First-principles data

With HSEsol, we obtain for SrZnF4 (I41/a) a net spin moment of 0.00 Bohr magnetons per atom.
With PET-MAD, by classical dynamics at 300 K, we obtain for tetragonal potassium silver telluride (KAgTe2) (P4/nmm) (temperature: 800) a coefficient of linear thermal expansion (CLTE) at 300 K from MD simulations using a universal machine-learning potential of 38.5 ×10⁻⁶ K⁻¹.
With DFT (r2SCAN), we obtain for hexagonal manganese iron silicide (MnFeSi) (P-62m) an atomic volume of 12.1 A^3/atom.
Calculations on orthorhombic NaBi3O4Br2 (Amm2) with r²SCANh yield a net spin moment of 0.00 Bohr magnetons per atom.
With hybrid DFT (HSE06), we obtain for HfO2 (P-43m) an E_f of -3.58 eV per atom. Experimentally, HfO2 (phase not stated) has a formation enthalpy of -1140 kJ/mol (298 K).
With DFT (r2SCAN), we obtain for hexagonal WTc3 intermetallic (P63/mmc) a volumetric mass density of 13.51 g/cm³, a cohesive energy Ec of 6.55 eV per atom and a DOS(EF) of 1.16 per eV per atom.
Calculations on hexagonal HfIrSn intermetallic (P-62m) with DFT (r2SCAN) yield a net spin moment of 0.00 Bohr magnetons per atom.
Calculations on cubic Hg3Te2Br2 (I213) with hybrid DFT (HSE06) yield a computed smallest direct gap of 2.75 eV. As measured, Hg3Te2Br2 (I213) has a band gap of 2.7 eV (cubic).
Calculations on tetragonal ZrZnAl2 intermetallic (P4/mmm) with DFT (r2SCAN) yield an E_f of -0.52 eV per atom.
Calculations on rock-salt niobium monocarbide (Fm-3m) with DFT (PBE) yield a net spin moment of 0.00 Bohr magnetons per atom.
Calculations on triclinic Fe(OH)2F (P1) with DFT (r2SCAN) yield a volumetric mass density of 3.40 g/cm³, a signed distance to the hull of all other phases (positive above) of 18 meV atom⁻¹ and a cohesive energy Ec of 4.21 eV per atom.
With r²SCAN+rVV10, we obtain for rhombohedral PtAu3 intermetallic (R-3m) an atomic volume of 16.6 A^3/atom.
Calculations on orthorhombic SmZn3 intermetallic (Pnma) with DFT (PBE) yield an atomic volume of 19.2 A^3/atom.
With DFT (r2SCAN), we obtain for cubic zinc chromate (Fd-3m) a volumetric mass density of 4.27 g/cm³ and a cohesive energy Ec of 4.39 eV per atom.
Calculations on cubic manganese iron phosphide (Mn3Fe4P) (Im-3m) with DFT (r2SCAN) yield a volumetric mass density of 7.62 g/cm³, a signed distance to the hull of all other phases (positive above) of 294 meV atom⁻¹, a cohesive energy Ec of 3.88 eV per atom and a DOS(EF) of 0.71 per eV per atom.
Calculations on VOF (P21/m) with r²SCAN+rVV10 yield a volumetric mass density of 4.79 g/cm³ and a cohesive energy Ec of 5.85 eV per atom. When VOF (rutile, P42/mnm) is measured, the density is 4.41 g/cm³ (X-ray density, X-ray cell).
Calculations on body-centered cubic vanadium (spin-paired calculation) with DFT (r2SCAN) yield a modulus of rigidity (G) of 29 GPa and a Young modulus of 84 GPa. When V (Im-3m) is measured, the Young's modulus is 127.6 GPa (isotropic). When V (bcc, Im-3m) is measured, the shear modulus is 46.6 GPa.
With DFT (PBE), we obtain for orthorhombic cesium sodium indium antimonide (Cs2NaInSb2) (Ibam) an E_f of -0.49 eV per atom.
Calculations on hexagonal ThPb intermetallic (P-6m2) with DFT (r2SCAN) yield an atomic volume of 35.7 A^3/atom. In experiments on ThPb (I41/amd), the volume is 29.15 Å³/atom (diffraction).
With r²SCAN+rVV10, we obtain for rhombohedral cesium trifluoride (R-3m) a computed Eg of 2.76 eV.
Calculations on cubic LiCa2Zn intermetallic (Fm-3m) with DFT (r2SCAN) yield a net spin moment of 0.00 Bohr magnetons per atom.
Calculations on ThPtGe (Amm2) with DFT (r2SCAN) yield a computed Eg of 0.00 eV.
With a learned potential, harmonic, on a structure that the potential relaxed and DFT didn't, we obtain for Gd2BeO4 (P21/c) a minimum optical mode frequency at Γ from a machine-learning force field (MLFF, imaginary modes negative) of 71 1/cm, a maximum phonon frequency at Γ from a machine-learned interatomic potential (no NAC) of 871 1/cm, a lowest phonon frequency at cell-doubling wavevectors from a machine-learning potential (negative if imaginary) of 48 1/cm, a largest imaginary phonon frequency from a machine-learning potential (given as negative, 0 if none) of 0 1/cm, an upper limit of the phonon spectrum predicted by an ML potential of 897 1/cm and a MLIP-predicted mean phonon wavenumber of 381 1/cm.
Calculations on rhombohedral Sr3Mn2As2F4 (R-3m) with DFT (r2SCAN) yield an E_f of -2.71 eV per atom.
Calculations on rhombohedral NaLaNiMoO6 (R3) with r²SCAN+U yield a largest site-resolved magnetic moment of 1.69 μ_B, a magnetic polarization J of 0.00 T and an energy change from FM to the most stable non-FM ordering of -15 meV per magnetic atom.
Calculations on VCrPtGa (F-43m) with DFT (r2SCAN) yield an E_f of -0.32 eV per atom.
Calculations on tetragonal potassium copper iron fluoride (KCuFeF6) (P4/nmm) with r²SCAN+U yield an E_f of -2.48 eV per atom.
Calculations on Lu2Te3 (R-3m) with r²SCAN+rVV10 yield an E_f of -1.48 eV per atom.
Calculations on CsAuSe3 (C2/c) with r²SCAN+rVV10 yield an atomic volume of 31.0 A^3/atom. Experimentally, it has a volume of 31.67 Å³/atom (diffraction).
With r²SCANh, we obtain for tetragonal AlSbTe (I-4m2) a computed smallest direct gap of 2.60 eV, a volumetric mass density of 3.48 g/cm³ and a signed distance to the hull of all other phases (positive above) of 90 meV atom⁻¹.
With r²SCAN+U, we obtain for trigonal Na4FeO2F3 (P3m1) an E_f of -2.47 eV per atom.
Calculations on orthorhombic sodium nickel fluoride (Na2NiF5) (Immm) with r²SCAN+U yield an E_f of -2.48 eV per atom.